Computed values

When Sr<sub>2</sub>TiMnO<sub>6</sub> (Fm-3m, cubic) is calculated with GGA-PBE (remark: not the ground state), the net magnetization is 0.30 μ_B/atom.
We ran SevenNet-0 (machine-learned potential) on EuCd2Ag3 (Cmmm) and found that its shear modulus (VRH average) is 19.07 GPa, its polycrystalline Young's modulus (Hill) is 51.81 GPa, its ν (Hill average) is 0.358, its aggregate compressional wave velocity V<sub>P</sub> is 3.226 km s⁻¹, its transverse sound velocity v<sub>t</sub> of the polycrystalline aggregate is 1.517 km s⁻¹ and its Debye temperature from elastic constants is 177.8 K.
We ran GGA-PBE on YCr<sub>6</sub>Ga<sub>4</sub>Al<sub>2</sub> (Immm, orthorhombic) and found that its unit-cell parameter a is 5.064 Å, its lattice parameter b is 8.681 Å and its unit-cell edge length c is 8.719 Å.
We ran r2SCAN meta-GGA on InAuPdSn (P3m1, trigonal) (remark: doubtful: it includes the strain energy of another functional's geometry) and found that its heat of formation is -0.37 eV/atom.
Measurements on TiP (P63/mmc) find a = 3.487 Å (room-temperature form, similar to NiAs) and a density of 4.08 g/cm³ (hexagonal, 298 K). When TiP (P63/mmc) is calculated with GGA-PBEsol, the unit-cell parameter a is 3.376 Å, the unit-cell edge length c is 12.42 Å, the mass density is 4.273 g/cm³, the mean nearest-neighbour distance is 2.489 Å and the shortest distance between titanium and a neighbouring atom is 2.486 Å.
Measurements on unstrained Ni3Fe (Cu3Au type, Pm-3m) find an ordered moment of 2.99 μB (for Fe, ordered state). We ran revPBE on Ni<sub>3</sub>Fe (C2/m, monoclinic) (-0.5% biaxial strain in the (001) plane) and found that its density of states N(E) averaged over approximately E<sub>F</sub> ± 0.2 eV is 1.229 states/eV per atom, its mean magnitude of the group velocity on the Fermi surface is 2.528 10⁵ m/s, its spin polarisation of the electronic states near the Fermi level is -74.00 %, its largest atomic spin magnetic moment is 2.847 μ_B, its E<sub>strain</sub> is 0.433 meV atom⁻¹ and its mean in-plane stress σ<sub>∥</sub> (positive = tensile) is -1.279 GPa.
When Sr2ZrRuO6 (C2/m) (-2.4% uniaxial strain along [001]) is calculated with SevenNet-0 (machine-learned potential), the atomic volume is 13.4 Å³ per atom.
We ran rigid-ion Morse (force field) on CoNiO<sub>2</sub> (R-3m, rhombohedral) (-1.2% biaxial strain in the (0001) plane) and found that its atomic volume is 9.2 Å³ per atom.
As measured, S (octahedral (orthorhombic), Fddd) has a density of 2.07 g/cm³ (273 K). When S (Pm-3m, cubic) is calculated with DFT-LDA, the mass density is 3.278 g/cm³, the mean nearest-neighbour distance is 2.532 Å, the unit-cell parameter a is 2.532 Å and the average S-site bond length (6 nearest neighbors) is 2.532 Å.
When NaAsSSe (R3m, rhombohedral) is calculated with GGA-PBE (remark: without LO-TO splitting), the highest phonon wavenumber at q = 0 (without LO–TO splitting) is 255 cm^-1.
We ran HSE06@PBE on a 2D sheet of ordered W<sub>0.25</sub>Mo<sub>0.75</sub>S<sub>2</sub> (+4.5% uniaxial strain along a shortest lattice vector) and found that its ionization potential (IP) is 5.95 eV.
We ran GGA-PBEsol on a sheet of Mo2SeS3 (+1.2% uniaxial strain along a shortest lattice vector) and found that its transverse in-plane strain ε<sub>trans</sub> is -0.276 %.
Experiment gives Ge0.25Si0.75 (diamond-type random alloy, Fd-3m) a highest zone-centre phonon of 502 cm⁻¹ (film, 300 K, Raman scattering). When ordered Ge<sub>0.25</sub>Si<sub>0.75</sub> (P-4m2, tetragonal) (-3% biaxial strain in the (100) plane) is calculated with Tersoff (force field) (remark: without LO-TO splitting), the highest phonon wavenumber at q = 0 (without LO–TO splitting) is 559 cm^-1.
When Sb<sub>2</sub>GaP<sub>2</sub>As (Cm, monoclinic) is calculated with PET-OMat-S (machine-learned potential), the incompressibility is 19 GPa.
We ran PBE+D3(BJ) on MoSSe (Cm) (at 1 GPa) and found that its unit-cell parameter a is 25.20 Å, its lattice parameter b is 3.202 Å, its unit-cell edge length c is 5.541 Å, its mass density is 6.301 g/cm³, its mean nearest-neighbour distance is 2.437 Å and its min. Se–1NN distance is 2.510 Å.
We ran rev-vdW-DF2 on AgTlTeO<sub>3</sub> (Iba2, orthorhombic) and found that its electron effective mass is 0.58 m_0.